DFT results

According to r²SCAN, Ba₂ScTaO₆ [No. 25] (+3% uniaxial strain along [100]) has a strain energy of 9.722 meV per atom and a uniaxial stress (tension positive) of 7.331 GPa. According to GGA-PBEsol, Li₂AuSn [No. 216] (on the lattice of Li2AuGe) (remark: without LO-TO splitting) has a highest phonon wavenumber at q = 0 (without LO–TO splitting) of 416 1/cm. At the LDA level, CdMg₂Bi₂ [No. 164] shows a lowest optical-branch frequency at the BZ center (negative for an imaginary mode) of 51.08 1/cm. According to r²SCAN, half-Heusler YPdBi (+3% uniaxial strain along [110]) has a strain energy of 7.329 meV per atom and a uniaxial stress (tension positive) of 3.163 GPa. At the r²SCAN level, CoAgAl [No. 107] shows an average vF of 4.696 10⁵ m/s. According to rev-vdW-DF2, Ni2MnGa [Fm-3m] has a density of states within about 0.2 eV of the Fermi energy of 0.678 states/eV per atom, an average vF of 4.186 10⁵ m/s, a DOS spin polarization near EF of -31.23 % and a max. atomic spin moment ms of 3.237 μB. Experiment gives Ni2MnGa (Fm-3m) an ordered moment of 2.74 μB (L2_1, for Mn, extrapolated to 0 K by fit, polarised neutron scattering). At the HSE06@PBE level, CdZn₃Se₃Te [No. 8] (-3.6% uniaxial strain along [010], other dimensions held) shows a calculated Eg^dir of 1.094 eV. According to r²SCAN+SOC, Ba2CaTeO6 [Fm-3m] (at 3 GPa) (remark: doubtful) has a direction-averaged hole mass mh (harmonic mean) of 1.571 mₑ. At the EAM (force field) level, TaAl [No. 187] (remark: doubtful: it relaxed to a cell whose proportions differ from the given one's by over 8%; without LO-TO splitting) shows a highest phonon wavenumber at q = 0 (without LO–TO splitting) of 212 1/cm. At the Vashishta (force field) level, 21R-SiC (-0.75% uniaxial strain along [0001]) shows a V/N of 10.3 Å³ per atom. Experimentally, unstrained SiC (P3m1) has a volume of 10.34 Å³/atom (diffraction). At the mBJ level, Al₃InN₄ [No. 8] (-0.75% uniaxial strain along [010]) shows an electron effective mass m* of 0.30 mₑ. According to GGA-PBEsol, La₂Bi [No. 139] has a V/N of 32.7 Å³ per atom. According to r²SCAN, SbAs [No. 160] (+4.5% shear strain between [11-20] and [0001]) has an average nearest-neighbor distance ⟨dNN⟩ of 2.721 Å, a shortest As–neighbor distance in the first coordination shell of 2.721 Å and a maximum first-shell bond length around arsenic of 2.739 Å. According to GGA-PBEsol, Mg3NiSi2O8 [Pmc21] has a density ρ of 3.662 g/cm^3, an average nearest-neighbor distance ⟨dNN⟩ of 1.760 Å, a lattice constant a of 5.966 Å, a b-axis lattice constant of 4.757 Å, a lattice parameter c of 10.09 Å and an average of the 6 shortest interatomic distances from the Ni site of 2.104 Å. At the SevenNet-l3i5+D3(BJ) (machine-learned potential) level, CdZnSeTe [No. 25] (-2.4% biaxial strain in the (100) plane) shows a lowest optical-branch frequency at the BZ center (negative for an imaginary mode) of 34.15 1/cm. According to MACE-MPA-0 (machine-learned potential), MgCdZn₂S₄ [No. 156] has a V/N of 22.4 Å³ per atom. At the LDA level, SnGeSe2 [Pmc21] shows a heat of formation of -0.28 eV per atom. According to PBE+SOC, CuZnSe₂ [No. 160] has a density of states within about 0.2 eV of the Fermi energy of 0.496 states/eV per atom and an average vF of 4.310 10⁵ m/s. At the r²SCAN level, ZrTaVSi6 [P2] shows a V/N of 14.5 Å³ per atom. According to GGA-PBE, rocksalt TaC (-1.6% biaxial strain in the (001) plane) (remark: without LO-TO splitting) has a highest phonon wavenumber at q = 0 (without LO–TO splitting) of 593 1/cm. At the SevenNet-0 (machine-learned potential) level, a freestanding sheet of GeS (+1.5% uniaxial strain along a shortest lattice vector, other dimensions held) shows a strain energy of 0.819 meV per atom and an in-plane uniaxial stress (+ tensile, − compressive) of 0.426 N/m. At the PET-OMat-S (machine-learned potential) level, SnGeSi2O8 [P1] shows a V/N of 17.2 Å³ per atom. At the r²SCAN level, AlGaN₂ [No. 123] (+1% uniaxial strain along [110]) shows a V/N of 8.9 Å³ per atom. According to PET-OMat-S (machine-learned potential), In₅GaNAs₅ [No. 8] (+0.75% uniaxial strain along [001]) has a V/N of 26.1 Å³ per atom.